Computed values

InB7N7P (Imm2) by PBE+D3(BJ) -> crystallographic density D_x 3.044 g/cm^3, average nearest-neighbor distance 1.575 Å, unit-cell edge length a 2.661 Å, cell parameter along the b axis 27.05 Å, c-axis lattice parameter 4.843 Å, first-shell ⟨d⟩ at the In site 1.980 Å
In5AsSb4 (R3m) by DFT (PBE) -> calculated energy band gap 0.0 eV
Zn4CdS5 (R3m), +2% [0001] uniaxial strain by DFT (PBEsol) -> calculated energy band gap 1.4 eV; vs expt.: Zn4CdS5 (alloy, F-43m): band gap 3.25 eV (film, 190 nm, optical absorption)
Na6O2BrI (P4/mmm) by DFT (PBEsol) -> calculated energy band gap 1.9 eV
GaInAsSb (R3m) by MACE-MPA-0 (machine-learned potential) -> enthalpy of formation -0.2 eV/atom
MoW (Ama2), uniaxial [010] strain of +2.4%, laterally clamped by r2SCAN meta-GGA -> average nearest-neighbor distance 2.613 Å, shortest W nearest-neighbour distance 2.556 Å, longest W bond length in the first coordination shell 3.153 Å
Al4TeSe2S (P3m1), +0.75% shear strain between [1-100] and [0001] by PBE+D3(BJ) -> calculated energy band gap 0.6 eV
ScSbSe2Te, two-dimensional crystal by DFT (PBE) (remark: doubtful) -> ionization potential (IP) 5.9 eV
Zr3Hf2N5 (R-3m) by DFT (PBEsol) (remark: doubtful: it includes the strain energy of another functional's geometry) -> enthalpy of formation -2.2 eV/atom
In3P2As (P3m1), -1% isotropic strain within the (0001) plane by DFT (PBEsol) -> average volume per atom 26 Å3/atom
C14 Fe2Hf (P6_3/mmc), at p = 15 GPa by RPBE -> total magnetic moment per atom 1.0 Bohr magnetons per atom; vs expt.: Fe2Hf (Fd-3m) at ambient pressure: net moment 1.12 μB/atom (at 4.2 K)
CoFe2Pd (P-6m2) by revPBE -> total magnetic moment per atom 1.8 Bohr magnetons per atom
Al2InYN4 (P4/mmm) by DFT (PBE) -> electron effective mass 0.16 mₑ
Ni5Co6Rh (P3m1) by DFT-LDA -> density of electronic states g(E) within roughly 0.4 eV on either side of the Fermi level 1.264 states/eV per atom, spin polarization around the Fermi energy -51.16 %, maximum spin magnetic moment on a single atom 1.613 μB
C15 CaAl2 (Fd-3m), +3% biaxial strain in the (001) plane by PET-OMAD-S (machine-learned potential) -> average volume per atom 22 Å3/atom; vs expt.: unstrained CaAl2 (Fd-3m): volume 21.49 Å³/atom (diffraction)
SiGe5N8 (Pm), +1% isotropic strain within the (001) plane by SevenNet-l3i5 (machine-learned potential) -> strain-induced change in total energy 2.364 meV atom⁻¹, direction-averaged in-plane stress σ_ip (positive for tension) 3.090 GPa